Simulation summary

CaOs2P2 in I4/mmm | DFT (r2SCAN) | V/N 16.2 Å³/atom
CuAuAl4 in P4/mmm | DFT (r2SCAN) | V/N 16.9 Å³/atom
Zr2TiNiPd3As4 in Pm | DFT (r2SCAN) | V/N 17.3 Å³/atom
Mg4InGa in C2/m | DFT (r2SCAN) | V/N 21.2 Å³/atom
FeNi5P in P4/mmm | DFT (r2SCAN) | V/N 11.2 Å³/atom
KOsBr6 in R-3m | r²SCAN+rVV10 | V/N 30.7 Å³/atom
MgVFe4 in F-43m | DFT (r2SCAN) | V/N 13.4 Å³/atom
Ti2N2F in I4/mmm | DFT (r2SCAN) | V/N 10.5 Å³/atom
KNa2PuO5 in Immm | r²SCAN+U | V/N 15.3 Å³/atom
C9H14O5 in P21 | r²SCAN+rVV10 | V/N 8.3 Å³/atom
FeIr2Al8 in Immm | DFT (r2SCAN) | V/N 14.7 Å³/atom
Mn2N in P42/mnm | DFT (r2SCAN) | V/N 11.4 Å³/atom
Cs2MnNp2S6 in C2/m | r²SCAN+rVV10 | V/N 29.9 Å³/atom
Ba2PtGe in P21/m | DFT (r2SCAN) | V/N 31.8 Å³/atom
V2RuB2 in Cmmm | DFT (r2SCAN) | V/N 9.9 Å³/atom
RbAgLaBr5 in C2/c | r²SCAN+rVV10 | V/N 36.5 Å³/atom
Sn6As2Se3S in C2/m | r²SCAN+rVV10 | V/N 25.1 Å³/atom
Sr2MnMoN4 in Pmmn | DFT (r2SCAN) | V/N 15.9 Å³/atom
C4H4N2O10V4Zn in Cmcm | r²SCAN+rVV10 | V/N 11.3 Å³/atom; vs measured: volume = 11.54 Å³/atom (223 K, diffraction)
NaVTeO6 in P-31c | DFT (r2SCAN) | V/N 12.7 Å³/atom
Ag2Au7Zn2 in P-1 | DFT (r2SCAN) | V/N 17.3 Å³/atom
TeSe in Cmcm | r²SCAN+rVV10 | V/N 26.8 Å³/atom
C2H5ClN4 in P21/c | r²SCAN+rVV10 | V/N 10.9 Å³/atom; vs measured: volume = 11.48 Å³/atom (293 K, diffraction)
BaRuO4F in P-1 | DFT (r2SCAN) | V/N 16.6 Å³/atom
La2CrAl3 in R-3m | DFT (r2SCAN) | V/N 22.5 Å³/atom
HfRuTe in F-43m | DFT (r2SCAN) | V/N 20.5 Å³/atom
K2SnSeS in P21/m | r²SCAN+rVV10 | V/N 32.9 Å³/atom
C19H14FNO2 in P-1 | r²SCAN+rVV10 | V/N 9.5 Å³/atom
V2Se9 in C2/c | r²SCAN+rVV10 | V/N 24.6 Å³/atom
Sc2ZrSnN in P4/mmm | DFT (r2SCAN) | V/N 17.8 Å³/atom
Ba3AgSn in P21/m | DFT (r2SCAN) | V/N 40.8 Å³/atom
Sc2Cr4Al3C3 in C2/c | DFT (r2SCAN) | V/N 12.7 Å³/atom